Calculated properties

Within r2SCAN, Fe3CuAl4 [I4/mmm] is found to have an energy of formation of -0.23 eV/atom. Within r2SCAN, RbNbO3 [R-3] is found to have a bulk modulus of 74 GPa. Within HSE06, Ba2 Fe1 Mn1 O12 Sr2 Ta2 [#12] is found to have a theoretical least direct gap of 2.11 eV. Co2 Mo1 Nb1 S6 [#164] was studied in r2SCAN+rVV10, where its density equals 5.05 g/cm³, its energy above competing phases equals 46 meV/atom, its cohesive energy equals 4.98 eV/atom and its states at Fermi level equals 0.16 per eV per atom. Within r2SCAN+U, Ge1 O2 Ti1 [#59] (remark: the magnetic order is undecided) is found to have a largest atomic moment of 0.67 μB, a magnetisation of 0.00 T, a size of the spin polarisation at Fermi level of 0.00 % and a lead of parallel spins over the best other order of -4 meV per magnetic atom. R-phase BiFeO3 (transition: Néel) was studied in HSE06 fit to orders, where its mean-field Néel temperature by the fit to orders in HSE06 equals 716 K, its Curie-Weiss temperature by the fit to orders in HSE06 equals -805 K, its magnon bandwidth by the fit to orders in HSE06 equals 75 meV and its magnon speed by the fit to orders in HSE06 equals 26.2 km/s. Measurements on BiFeO3 (R3c) find a highest magnon energy of 72.5 meV (at 5 K, by inelastic neutron scattering, on co-aligned single crystals). Within r2SCAN+rVV10, Ag1 Bi1 O4 Ru1 [#62] is found to have an energy of formation of -0.95 eV/atom. Within r2SCAN+rVV10, the (13-1) surface of Cu2SnS3 [Cc] is found to have a surface energy of 0.51 J/m2. Mn2 Nb5 O4 [#139] was studied in r2SCAN, where its net moment equals 0.00 μB/atom. Within r2SCAN, Al1 Mn3 N1 [#221] is found to have a net moment of 0.00 μB/atom. Co1 Mo2 Ni1 Pt3 [#12] was studied in r2SCAN, where its volume equals 14.0 Å³/atom. O11 Sr4 Ti4 [#38] was studied in r2SCAN, where its energy of formation equals -3.32 eV/atom. oP10-CrB4 was studied in r2SCAN, where its volume equals 7.3 Å³/atom. Experimentally, CrB4 (Immm) has a volume of 7.48 Å³/atom (293 K, diffraction). orthorhombic CaTiO3 [Pnma] was studied in r2SCAN, where its density equals 4.06 g/cm³, its energy above competing phases equals -32 meV/atom and its cohesive energy equals 6.50 eV/atom. In experiments on it, the density is 4 g/cm³ (perovskite, approximate). P1 Rb1 S2 Sc2 [#164] was studied in HSE06, where its theoretical band gap equals 1.08 eV. Nb3 O6 Y1 [#8] was studied in r2SCAN, where its density equals 5.85 g/cm³, its energy above competing phases equals 212 meV/atom and its cohesive energy equals 6.82 eV/atom. Within HSE06, Be3 Mg1 O4 [#121] is found to have a theoretical band gap of 7.75 eV. Fe2PdS4 [P21/c] was studied in r2SCAN+rVV10, where its energy of formation equals -0.44 eV/atom. Within r2SCAN, Cs2 Hg1 Pt1 [#63] is found to have a net moment of 0.00 μB/atom. Within r2SCAN, C4 Mn1 Sc3 [#71] is found to have a volume of 11.4 Å³/atom. Within r2SCAN, MgHf2Ta2C2 [R-3m] is found to have a density of 11.43 g/cm³, an energy above competing phases of 80 meV/atom, a cohesive energy of 7.08 eV/atom and a states at Fermi level of 0.38 per eV per atom. Within r2SCAN, N3 Nb2 [#115] is found to have a volume of 10.3 Å³/atom. Within HSE06+D3, Mg1 Te5 Zn4 [#160] is found to have a theoretical least direct gap of 2.45 eV and an energy above competing phases of 28 meV/atom. Within r2SCAN, TiCu3Au2 [Cmcm] is found to have an energy of formation of -0.22 eV/atom.